We ran hybrid DFT (HSE06) on Si/C co-substituted wurtzite Al0.67Sc0.33N (2.08% of cation sites Si, 2.08% of anion sites C) (stress-free, one quasi-random Al31Sc16SiCN47 cell) (remark: not checked against measurements) and found that its a is 3.265 Å and its unit-cell dimension along the c axis is 4.983 Å. When orthorhombic Rh4Pb5 (Fmmm, #69) (axes a < b < c) is calculated with DFT (r2SCAN), the lattice constant a is 5.779 Å, the unit-cell parameter b is 9.892 Å and the length of lattice vector c is 26.710 Å. As measured, it has a = 5.711, b = 9.84, c = 26.51 Å (diffraction, on the paper's own axes). We ran hybrid DFT (HSE06) on wurtzite Ga0.75Sc0.25N with Gd on 12.5% of the cation sites (stress-free, one quasi-random Ga30Sc12Gd6N48 cell) (remark: not checked against measurements) and found that its a is 3.371 Å and its unit-cell dimension along the c axis is 5.225 Å. We ran DFT (LDA) on perovskite SrTiO3 with 1 La for Sr and 1 Al for Ti in 4 formula units (lowest arrangement found, (111) film at 0% biaxial strain, space group P1, pseudocubic axes a ≤ b ≤ c) (remark: not checked against measurements; for one orientation of the dopants) and found that its lattice constant a is 3.814 Å, its unit cell parameter b is 3.817 Å, its length of lattice vector c is 3.848 Å, its volume per formula unit is 56.00 Å^3, its average cation–anion–cation bond angle between linked octahedra is 170.1 ° and its maximum deviation of the cell angles from 90° is 0.3 °.